First-principles data

Compound	Space group	System	Functional	Remark	Result	experimental value
InGaSSe	P3m1, #156	-	RPBE+D3	-	calculated widest gap near the Fermi level 0.915 eV; calculated gap between filled and empty levels 0.915 eV	-
titanium bromide (TiBr4)	C2/c, #15	-	PBE+D3(BJ)	-	hole mass (harmonic mean over directions) 0.915 m_e	-
ordered WS0.5Se1.5	P3m1, #156	neutral Se on the W site (next to 6 Se), 24-atom simulation cell	HSE	-	calculated widest gap near the Fermi level 0.449 eV; calculated gap between filled and empty levels 0.000 eV	-
tungsten sulfide (WS2)	-	neutral missing S atom in a sheet, 36-atom simulation cell	GGA-PBEsol	-	calculated widest gap near the Fermi level 1.248 eV; calculated gap between filled and empty levels 1.248 eV	-
SnGeSiN4	P21/m	-	PET-OMat-S (machine-learned potential)	-	volume 13.3 Å³/atom	-
Mg3PAs	Pmm2, #25	neutral missing Mg atom (site 1 of 3), supercell size: 30 atoms, reference: pure elements	PBE+D3	doubtful: it includes the strain energy of another functional's geometry	formation energy 2.42 eV	-
Sc	-	film with its surfaces parallel to the (111) planes, ~8 Å thick	DFT-LDA	-	density of states within about 0.2 eV of the Fermi level 2.353 states/eV per atom	-
AlGa3N4	Cm	-	HSEsol	-	calculated band gap 3.73 eV	AlGa3N4 (alloy, P63mc): band gap 3.95 eV (film, 106 nm, 300 K, spectroscopic ellipsometry)
LiAlPI (11-20)	R3m, #160	film 6.3 angstroms in thickness	r²SCAN	doubtful: the cells may differ in a second way, such as a distortion that only some of them made, so their differences needn't come from the stated change	electron affinity 3.31 eV	-
3C-AlN (110)	-	film 4.6 angstroms in thickness	r²SCAN	-	ionization energy 5.38 eV	AlN (P63mc): ionisation energy 9.5 eV (air-exposed epitaxial film, unchanged after sputter and anneal, synchrotron ARUPS)
BiSb3SeTe5	Cm	sheet, 1 layer	HSE	-	ionization energy 5.23 eV	-
iron gallium carbide (Fe6Ga2C)	P4/mmm, #123	-	GGA-PBEsol	-	lattice constant a 3.742 Å; lattice constant c 6.964 Å	-
indium gallium aluminum nitride (InGaAlN3)	Cm, #8	(010) face, film 9.7 angstroms in thickness	GGA-PBEsol	-	surface energy 1.82 J/m2	-
1T-TaS2	-	free-standing 2D crystal, 3 monolayers	PBE+D3(BJ)	-	density of states within about 0.2 eV of the Fermi level 0.489 states/eV per atom	-
aluminum sulfide (Al2S3)	R-3c, #167	(10-11) face, film 7.5 angstroms in thickness	r2SCAN+D4	-	electron affinity 4.04 eV	-
hafnium niobium carbide (HfNbC2)	Pmmm, #47	substitutional Y on the Hf site, +0.8% equibiaxial strain in (100) ∥ cubic {110}, replacing 1 in every 8	r²SCAN	-	density of states within about 0.4 eV of the Fermi level 0.260 states/eV per atom	-